How well do first-principles methods describe CaAs2O6 (P-31m)?

### Lattice constant a
| source | value | notes |
|---|---|---|
| expt. | 4.83 Å | PbSb2O6 type |
| PBEsol | 4.87 Å | calculated |
| PBE | 4.919 Å | calculated |
| r2SCAN | 4.848 Å | calculated |

### Lattice constant c
| source | value | notes |
|---|---|---|
| expt. | 5.082 Å | powder X-ray diffraction |
| PBEsol | 5.086 Å | calculated |
| PBE | 5.156 Å | calculated |
| r2SCAN | 5.106 Å | calculated |